Calculated properties

At the PBE level, beta-Ge3N4 (P63/m) (+2% biaxial strain in the (0001) plane) shows a lattice constant a of 8.292 Å, a lattice constant c of 3.090 Å, a density of 4.944 g/cm³, a mean distance to the nearest neighbour of 1.867 Å, a shortest distance from N to its first shell of neighbours of 1.865 Å and a longest distance from N to its first shell of neighbours of 1.891 Å. Experiment gives unstrained Ge3N4 (P63/m) a = 8.032 Å (powder diffraction). Experiment gives unstrained Ge3N4 (rhombohedral, R-3) a density of 5.25 g/cm³ (pycnometry). According to PBEsol, Ga3NPAs (Imm2, orthorhombic) has an elastic Debye temperature of 410.4 K. According to PET-OMAD-S (machine-learned potential), In3NPAs (P3m1) (+1.5% biaxial strain in the (0001) plane) has an energy relative to the unstrained cell of 3.993 meV/atom and a mean in-plane stress, positive in tension of 1.829 GPa. According to SCAN, Al5PSb4 (R3m) has a mean electron effective mass of 0.16 m_e. At the SevenNet-0+D3(BJ) (machine-learned potential) level, Ti2N2FBr (Pmm2) shows a volume of 15 Å³/atom. At the SCAN level, δ-NbN shows a density of states within about 0.2 eV of the Fermi level of 0.462 states/eV per atom and a mean Fermi velocity of 8.764 10⁵ m/s. At the PBE level, a 2D sheet of In3GaSe3S (-2.4% biaxial strain in its plane) shows a mean electron effective mass of 0.20 m_e. According to PET-OMat-S (machine-learned potential), Ni3Al2 (P4/mmm) (+0.75% biaxial strain in the (001) plane) has a volume of 12 Å³/atom. According to PBE+D3(BJ), Ta2WS6 (Cm) (-1% biaxial strain in the (001) plane) has a longest distance from S to its first shell of neighbours of 2.452 Å and a strain normal to the (001) plane of 0.260 %. At the PBEsol level, LaYAl2O6 (Imm2, orthorhombic) shows a mean electronic relative permittivity of 4.493, a long-wavelength refractive index (mean over directions) of 2.120 and a lowest optical phonon at the zone centre (negative if imaginary) of -33.91 cm⁻¹. According to PBEsol, AuCu4In3 (P-6m2, hexagonal) has a density of states within about 0.2 eV of the Fermi level of 0.324 states/eV per atom. At the r2SCAN level, NbW4GeSi9 (I4mm, tetragonal) (remark: doubtful: it includes the strain energy of another functional's geometry) shows a formation energy of -0.3 eV/atom. At the MACE-MPA-0 (machine-learned potential) level, Sc8InGaN10 (P-1, triclinic) shows a volume of 11 Å³/atom. According to PBEsol, GaAl3As4 (Amm2, orthorhombic) (+3% uniaxial strain along [100]) has a longest distance from Ga to its first shell of neighbours of 2.484 Å and a mean transverse strain of -0.765 %. At the MACE-MPA-0 (machine-learned potential) level, WIrO4 (Pmmm) (+0.5% uniaxial strain along [100]) (remark: doubtful: it relaxed to a cell whose proportions differ from the given one's by over 8%) shows an energy relative to the unstrained cell of 0.268 meV/atom and a uniaxial stress, positive in tension of 1.481 GPa. According to r²SCAN+D3(BJ), Al2B4N5P (P3m1, trigonal) (at 3 GPa) has a volume of 11 Å³/atom. At the PBE level, SiC (P63mc, hexagonal) (+1.6% biaxial strain in the (0001) plane, other dimensions held) shows a mean distance to the nearest neighbour of 1.907 Å, a shortest distance from C to its first shell of neighbours of 1.905 Å and a longest distance from C to its first shell of neighbours of 1.921 Å. According to PBE, scheelite-type NaO4I (+3% biaxial strain in the (001) plane) has a volume of 16 Å³/atom. Experiment gives unstrained NaO4I (I41/a) a volume of 14.18 Å³/atom (diffraction). At the PBEsol level, Sn4S2SeTe (C2/m, monoclinic) shows a formation energy of -0.4 eV/atom. According to PBE+D3(BJ), VAsO5 (P-1, triclinic) has a longest distance from V to its first shell of neighbours of 1.563 Å. According to PBE+D3(BJ), Ga2SeS (P-6m2) has a lattice constant a of 3.695 Å, a lattice constant c of 15.64 Å, a density of 4.497 g/cm³, a mean distance to the nearest neighbour of 2.417 Å, a shortest distance from Se to its first shell of neighbours of 2.459 Å and a longest distance from Se to its first shell of neighbours of 2.459 Å. According to PBE, Hf2ZrCN2 (C2, monoclinic) (+2.4% biaxial strain in the (001) plane) has a density of states within about 0.4 eV of the Fermi level of 0.279 states/eV per atom and a mean in-plane stress, positive in tension of 11.32 GPa. According to optB88-vdW, SbTaBi2Br2 (P-6m2, hexagonal) has a density of states within about 0.2 eV of the Fermi level of 0.508 states/eV per atom. According to PET-MAD-S 1.6+D3(BJ) (machine-learned potential), Ga2Al2SbAs3 (Amm2, orthorhombic) (remark: without LO-TO splitting) has a highest zone-center phonon frequency of 376 cm-1.